Calculated properties

crystal & symmetry & case & experimental value & method & remark & result \\
\hline
PbTi$_{2}$O$_{5}$ & Pmmn & (100) face, 7.4 Å slab & - & HSE06 & - & VBM depth below vacuum 6.6 eV \\
La2Rh3Al & R-3m & - & - & r²SCAN & - & electronic density of states near the Fermi level (within about 0.4 eV) 0.410 states/eV per atom \\
HfMoNb & P4/nmm & - & - & r²SCAN & - & cell volume per atom 18 Å3/atom \\
Nb$_{2}$MoSi & P4$_{2}$/mmc & - & - & r²SCAN & - & crystallographic density D$_{x}$ 8.128 g/cm^3; mean distance to the closest neighbouring atom 2.577 angstrom; cell parameter a 5.014 angstrom; unit-cell edge length c 5.036 angstrom; average distance d$_{avg}$ from Nb to the 14 nearest atoms 2.919 angstrom \\
Pd$_{2}$AgGa & P4/mmm & (110) face, 4.1 Å slab & - & HSE12s & doubtful: it includes the strain energy of another functional's geometry & surface energy σ 1.1 J/m2 \\
ordered Sc$_{0.5}$In$_{0.5}$N & Pmma & (100) face, 11.3 Å slab & - & LDA & doubtful: it includes the strain energy of another functional's geometry & surface energy σ 2.3 J/m2 \\
CoNiAl6 & R3m & - & - & EAM (force field) & - & minimum optical phonon frequency ω$_{min}$ at the Γ point (imaginary modes negative) 46.85 1/cm \\
ordered In$_{0.375}$Ga$_{0.375}$Al$_{0.25}$P & P222 & boron-on-aluminum substitution, 1 out of 4 & - & r2SCAN+SOC & - & substitution energy E$_{sub}$ 2.0 eV \\
MgAu$_{7}$Al$_{2}$ & I4/mmm & - & - & GGA-PBEsol & - & cell volume per atom 18 Å3/atom \\
Ag$_{3}$SiTe$_{4}$ & I-42m & - & - & r²SCAN & - & cell parameter a 6.243 angstrom; unit-cell edge length c 12.53 angstrom \\
SrMgS$_{2}$O$_{8}$ & R-3 & nitrogen-on-oxygen substitution (3-fold site), 1 out of 24 & - & GGA-PBEsol & - & substitution energy E$_{sub}$ 4.9 eV \\
TaVPt14 & P4/mmm & neutral Pt vacancy (site 2 of 5), 32-atom cell & - & r2SCAN+D3(BJ) & - & electronic density of states near the Fermi level (within about 0.4 eV) 0.910 states/eV per atom \\
YCoSi & P4/nmm & (100) face, 3.9 Å slab & - & LDA & - & electronic density of states near the Fermi level (within about 0.2 eV) 0.797 states/eV per atom \\
AgInS2 & Pna21 & - & band gap = 1.98 eV (300 K, polarized electroreflectance) & vdW-DF2 & - & calculated electronic band gap 0.5 eV \\
LaYSeS & R3m & neutral Y vacancy, 28-atom cell & - & r²SCAN & - & average outward relaxation of the first-neighbor shell around the defect 0.052 angstrom; largest displacement of a host atom 0.106 angstrom \\
CdHg$_{2}$SeTe$_{2}$ & Cmc2$_{1}$ & (100) face, 6.7 Å slab & - & LDA & - & electron affinity (EA) 4.3 eV \\